crystal  symmetry  system  measured  functional  remark  result
Ti3Ru2Fe  P4/mmm  -  -  SevenNet-0 (machine-learned potential)  -  E_f -0.7 eV/atom
monoclinic Sc6BSe5  C2/m  phosphorus substitutional on selenium (site 3 of 3), 1 out of 15  -  r²SCAN+rVV10  -  electronic DOS in a window of about ±0.4 eV centered on the Fermi energy 0.390 states/eV per atom
triclinic Cu2ZnSiSe4 (copper zinc silicon selenide)  P1  -  -  LDA  doubtful: it includes the strain energy of another functional's geometry  E_f -0.3 eV/atom
hexagonal Os2B3(10-10) slab  P63/mmc  t_film = 5.1 Å  -  PBEsol  doubtful  electronic DOS in a window of about ±0.2 eV centered on the Fermi energy 0.448 states/eV per atom
monoclinic La2CeSn3Bi6  C2/m  -  -  PBEsol  -  electronic DOS in a window of about ±0.4 eV centered on the Fermi energy 1.049 states/eV per atom; energy relative to the composition-weighted average of LaSnBi2 and CeSnBi2 in their P4/mmm forms 0.162 meV per atom; isotropic shear modulus μ (Hill approximation) 21.12 GPa; isotropic Young's modulus in the Voigt–Reuss–Hill (VRH) scheme 56.75 GPa; maximum phonon frequency at Γ (simulation cell) 120.3 cm-1; ν_VRH 0.344
CaMgYZn  P4mm  -  -  LDA  -  electronic DOS in a window of about ±0.2 eV centered on the Fermi energy 0.898 states/eV per atom; Fermi velocity averaged over the Fermi surface 2.753 10⁵ m/s
TiPt2SSe5  P3m1  neutral Pt vacancy (next to 6 Se), 36-atom cell, from the pure elements  -  r2SCAN  doubtful: it includes the strain energy of another functional's geometry  formation energy 3.4 eV
tetragonal CaCoSb2  P4/nmm  gold substitutional on cobalt, 1 out of 8  -  TASK  doubtful  electronic DOS in a window of about ±0.4 eV centered on the Fermi energy 0.521 states/eV per atom; total spin magnetic moment of the cell 8.439 Bohr magnetons
tetragonal CuFeSb  P4/nmm  -  saturation moment per atom = 0.5667 μB (polycrystal, 2 K, SQUID magnetometry)  r2SCAN  -  magnetic moment 0.9 μB per atom
hexagonal Na2NbVS4  P-6m2  -  -  PBEsol+DMFT  -  maximum dynamically screened moment of a d shell in the paramagnetic state 0.209 Bohr magnetons; maximum equal-time d-shell moment 1.875 Bohr magnetons
rhombohedral Ti5In2N3  R-3m  lead substitutional on indium, 1 out of 8  -  r2SCAN  -  electronic DOS in a window of about ±0.4 eV centered on the Fermi energy 0.521 states/eV per atom
InGaSe3  Cmc21  -  -  PET-OMat-S+D3(BJ) (machine-learned potential)  -  wavenumber of the lowest-lying optical phonon at the Brillouin zone centre (negative if imaginary) 30.13 cm-1
monoclinic ordered InSe0.75S0.25  Pm  -  -  MACE-MPA-0+D3(BJ) (machine-learned potential)  without LO-TO splitting  highest optical phonon frequency at Γ 268 cm-1
tetragonal RbCuMnS2  I-4m2  -  -  r2SCAN  -  magnetic moment 1.0 μB per atom
trigonal ordered Hf0.75Zr0.25S0.25Se1.75  P3m1  bismuth substitutional on selenium (site 7 of 7), 1 out of 21  -  HSE06+D3(BJ)  doubtful: it includes the strain energy of another functional's geometry  substitution energy 3.2 eV
CdClI  -  bromine substitutional on chlorine in a sheet, 1 out of 12  -  PBEsol  -  CBM depth below vacuum 3.5 eV
trigonal MnNiSe2  P-3m1  -  -  PBEsol  -  electronic DOS in a window of about ±0.4 eV centered on the Fermi energy 0.563 states/eV per atom; spin polarization P close to the Fermi level 12.18 %; largest local magnetic moment (spin contribution) 3.498 Bohr magnetons
tetragonal Ta5W4Cu  P4/mmm  -  -  LDA  -  electronic DOS in a window of about ±0.2 eV centered on the Fermi energy 0.810 states/eV per atom
ZnO  Pm-3n  neutral O vacancy, 24-atom cell  undoped ZnO (phase not stated): band gap = 3.37 eV (bulk literature value)  r2SCAN  -  theoretical largest energy gap near the Fermi level 2.209 eV; theoretical occupied-unoccupied gap 2.209 eV
trigonal Pt2In3  P-3m1  iron substitutional on indium (6-fold site), with 5.56% iron  -  PBEsol  -  electronic DOS in a window of about ±0.4 eV centered on the Fermi energy 0.333 states/eV per atom; spin polarization P close to the Fermi level -26.01 %; total spin magnetic moment of the cell 3.643 Bohr magnetons; largest local magnetic moment (spin contribution) 3.215 Bohr magnetons
Zr2AgZn6  P6/mmm  -  -  r2SCAN  -  a-axis length 7.569 Å; c lattice constant 2.997 Å
hexagonal Sc2GeN(11-20) slab  P63/mmc  t_film = 8.0 Å  -  optPBE-vdW  doubtful: it includes the strain energy of another functional's geometry  surface energy γ 1.7 J/m²
monoclinic GdNbO4 (gadolinium orthoniobate)  C2/c  indium substitutional on niobium, 1 out of 4  -  PBEsol  -  a-axis length 7.178 Å; lattice parameter b 11.00 Å; c lattice constant 5.186 Å; doped-site bond distance d_avg, averaged over the 4 nearest neighbours 2.077 Å; relative variation of the volume per atom 1.318 %
tetragonal MgAg2SiTe4(1 0 0) slab  I-42m  t_film = 9.4 Å  -  r2SCAN  doubtful: the cells may differ in a second way, such as a distortion that only some of them made, so their differences needn't come from the stated change  CBM depth below vacuum 4.5 eV
rhombohedral K2B2ZrO6  R-3m  calcium substitutional on potassium, 1 out of 8  -  PBEsol  doubtful  substitution energy 0.5 eV
tetragonal Sc5IrNi4  P4/mmm  -  -  r2SCAN  -  electronic DOS in a window of about ±0.2 eV centered on the Fermi energy 0.575 states/eV per atom
monoclinic Sr2NiGe2(0 1 0) slab  C2/m  t_film = 8.6 Å  -  r2SCAN  -  surface energy γ 0.9 J/m²
tetragonal ordered Sn0.25Si0.25Ge0.5  P-4m2  boron substitutional on silicon (site 2 of 2), 1 out of 6  -  PET-OMAD-S (machine-learned potential)  -  substitution energy 1.0 eV
rhombohedral ZnInPS  R3m  -  -  PBEsol  -  E_f -0.5 eV/atom
tetragonal K4H3F(1 0 0) slab  I4/mmm  t_film = 8.2 Å  -  HSE06  -  film thickness measured between the outermost atomic centers 5.660 Å; shortest interatomic distance 2.679 Å
MgHfCuZn  F-43m  (110) surface, 4.5 Å film  -  HISS  doubtful: it includes the strain energy of another functional's geometry  surface energy γ 1.4 J/m²
triclinic SnC2N2S2  P-1  chlorine substitutional on sulfur (site 1 of 2), 1 out of 8  -  HSE06  -  theoretical occupied-unoccupied gap 1.875 eV; total spin magnetic moment of the cell 1 Bohr magnetons; largest local magnetic moment (spin contribution) 0.323 Bohr magnetons